At the DFT (PBEsol) level, Ru2CoNiAl4 (P4mm) shows a lowest zone-center optical phonon frequency (negative if imaginary) of 112.8 cm^-1.
At the DFT (r2SCAN) level, Sc5Sb4S (Immm) (uniaxial strain ε = -1.6% along [010]) shows a distance from antimony to the furthest atom in its first coordination sphere of 2.952 angstrom and an average transverse strain of 0.211 %.
According to MACE-MPA-0 (machine-learned potential), TiNi2B4 (Immm) (remark: without LO-TO splitting) has an ω_max(Γ) of 645 cm^-1.
According to PET-OMAD-S+D3(BJ) (machine-learned potential), Ga4Te2SeS (R3m) has a bulk modulus B0 of 36 GPa.
At the DFT (PBEsol) level, hcp Gd (P63/mmc) shows a volume of 31.4 Å³/atom. Measurements on Gd (P63/mmc) find a volume of 33.10 Å³/atom (diffraction).
At the DFT-LDA level, Ba2Cd2As2O (I4/mmm) shows an electronic density of states near the Fermi level (within about 0.2 eV) of 0.118 states/eV per atom.
According to DFT-LDA, Pb3SnMgTe5 (R3m) (uniaxially strained by -3% along [11-20], zero transverse strain) has an effective mass of electrons of 0.14 m_0.
At the DFT (PBEsol) level, IrRu7 (Fm-3m) shows an electronic density of states near the Fermi level (within about 0.2 eV) of 0.969 states/eV per atom.